RbTiO3H in Pm was studied in G0W0 from r2SCAN, where its lowest direct QP gap from one-shot GW starting from r2SCAN equals 6.09 eV and its offset of the smallest direct gap above the band gap in G0W0 starting from r2SCAN equals 0.00 eV.
Ac2GeCl2 in P-3m1 (start: r²SCAN) was studied in G0W0 from r2SCAN, where its lowest direct QP gap from one-shot GW starting from r2SCAN equals 1.33 eV and its offset of the smallest direct gap above the band gap in G0W0 starting from r2SCAN equals 0.07 eV.
strontium metagermanate in Pm-3m (start: r²SCAN) was studied in G0W0 from r2SCAN, where its lowest direct QP gap from one-shot GW starting from r2SCAN equals 3.33 eV and its offset of the smallest direct gap above the band gap in G0W0 starting from r2SCAN equals 0.74 eV. In the lab, it shows a smallest direct gap of 3.5 eV (cubic perovskite).
CsTaO4H2 in P31m was studied in G0W0 from r2SCAN, where its lowest direct QP gap from one-shot GW starting from r2SCAN equals 6.15 eV and its offset of the smallest direct gap above the band gap in G0W0 starting from r2SCAN equals 0.23 eV.
WNb2SrSe6 in P-62m (start: r²SCAN) was studied in G0W0 from r2SCAN, where its lowest direct QP gap from one-shot GW starting from r2SCAN equals 1.63 eV and its offset of the smallest direct gap above the band gap in G0W0 starting from r2SCAN equals 0.11 eV.
ReSeS in F-43m (start: r²SCAN) was studied in G0W0 from r2SCAN, where its lowest direct QP gap from one-shot GW starting from r2SCAN equals 1.76 eV and its offset of the smallest direct gap above the band gap in G0W0 starting from r2SCAN equals 0.63 eV. As measured, ReSeS (alloy, P-1) has an optical gap of 1.39 eV (exciton peak in optical absorption).
Within G0W0 from r2SCAN, cadmium silicon diphosphide in Pna21 (start: r²SCAN) is found to have a lowest direct QP gap from one-shot GW starting from r2SCAN of 2.56 eV and an offset of the smallest direct gap above the band gap in G0W0 starting from r2SCAN of 0.09 eV. Experimentally, CdSiP2 (chalcopyrite, I-42d) has a smallest direct gap of 2.71 eV (90 K, thermoreflectance).
zincblende magnesium telluride was studied in G0W0 from r2SCAN, where its lowest direct QP gap from one-shot GW starting from r2SCAN equals 4.13 eV and its offset of the smallest direct gap above the band gap in G0W0 starting from r2SCAN equals 0.00 eV. Measurements on it find a band gap of 3.5 eV (quoted in the Experimental column of Table 1).
K4Ca3C5O15 in P-62m was studied in G0W0 from r2SCAN, where its lowest direct QP gap from one-shot GW starting from r2SCAN equals 8.19 eV and its offset of the smallest direct gap above the band gap in G0W0 starting from r2SCAN equals 0.03 eV.
Within G0W0 from r2SCAN, PaScBa2O6 in Fm-3m (start: r²SCAN) is found to have a lowest direct QP gap from one-shot GW starting from r2SCAN of 6.43 eV and an offset of the smallest direct gap above the band gap in G0W0 starting from r2SCAN of 0.21 eV.
LiB6C in Amm2 was studied in G0W0 from r2SCAN, where its lowest direct QP gap from one-shot GW starting from r2SCAN equals 2.67 eV and its offset of the smallest direct gap above the band gap in G0W0 starting from r2SCAN equals 0.25 eV.
Within G0W0 from r2SCAN, GST225 in R-3m (start: r²SCAN) is found to have a lowest direct QP gap from one-shot GW starting from r2SCAN of 0.77 eV and an offset of the smallest direct gap above the band gap in G0W0 starting from r2SCAN of 0.05 eV. Experimentally, Ge2Sb2Te5 (alloy, P-3m1) has an optical gap of 0.5 eV (optical absorption edge).
calcium nitride chloride in R-3m was studied in G0W0 from r2SCAN, where its lowest direct QP gap from one-shot GW starting from r2SCAN equals 4.19 eV and its offset of the smallest direct gap above the band gap in G0W0 starting from r2SCAN equals 0.00 eV.
selenium disulphide in P-3m1 (start: r²SCAN) was studied in G0W0 from r2SCAN, where its lowest direct QP gap from one-shot GW starting from r2SCAN equals 1.08 eV and its offset of the smallest direct gap above the band gap in G0W0 starting from r2SCAN equals 0.25 eV.
SrBrO4Cl in Cm was studied in G0W0 from r2SCAN, where its lowest direct QP gap from one-shot GW starting from r2SCAN equals 4.65 eV and its offset of the smallest direct gap above the band gap in G0W0 starting from r2SCAN equals 0.08 eV.
Li2KPS4 in I-42m was studied in G0W0 from r2SCAN, where its lowest direct QP gap from one-shot GW starting from r2SCAN equals 4.61 eV and its offset of the smallest direct gap above the band gap in G0W0 starting from r2SCAN equals 0.00 eV.
Within G0W0 from r2SCAN, NbLuBa2O6 in Fm-3m is found to have a lowest direct QP gap from one-shot GW starting from r2SCAN of 4.87 eV and an offset of the smallest direct gap above the band gap in G0W0 starting from r2SCAN of 0.00 eV.
PtGe2O6 in P42/mnm was studied in G0W0 from r2SCAN, where its lowest direct QP gap from one-shot GW starting from r2SCAN equals 3.64 eV and its offset of the smallest direct gap above the band gap in G0W0 starting from r2SCAN equals 0.04 eV.
Al2GaAsS3 in Cm (start: r²SCAN) was studied in G0W0 from r2SCAN, where its lowest direct QP gap from one-shot GW starting from r2SCAN equals 2.84 eV and its offset of the smallest direct gap above the band gap in G0W0 starting from r2SCAN equals 0.15 eV.
Within G0W0 from r2SCAN, Ge3As2Te6 in R-3m is found to have a lowest direct QP gap from one-shot GW starting from r2SCAN of 0.29 eV and an offset of the smallest direct gap above the band gap in G0W0 starting from r2SCAN of 0.03 eV.
La3CaON3 in R3m was studied in G0W0 from r2SCAN, where its lowest direct QP gap from one-shot GW starting from r2SCAN equals 2.15 eV and its offset of the smallest direct gap above the band gap in G0W0 starting from r2SCAN equals 0.02 eV.
Within G0W0 from r2SCAN, TaAcO4 in Cmc21 is found to have a lowest direct QP gap from one-shot GW starting from r2SCAN of 5.36 eV and an offset of the smallest direct gap above the band gap in G0W0 starting from r2SCAN of 0.10 eV.
Nb2AgNaO6 in R3 was studied in G0W0 from r2SCAN, where its lowest direct QP gap from one-shot GW starting from r2SCAN equals 3.95 eV and its offset of the smallest direct gap above the band gap in G0W0 starting from r2SCAN equals 0.12 eV.
trisodium trithioarsenite in R3c was studied in G0W0 from r2SCAN, where its lowest direct QP gap from one-shot GW starting from r2SCAN equals 4.01 eV and its offset of the smallest direct gap above the band gap in G0W0 starting from r2SCAN equals 0.12 eV.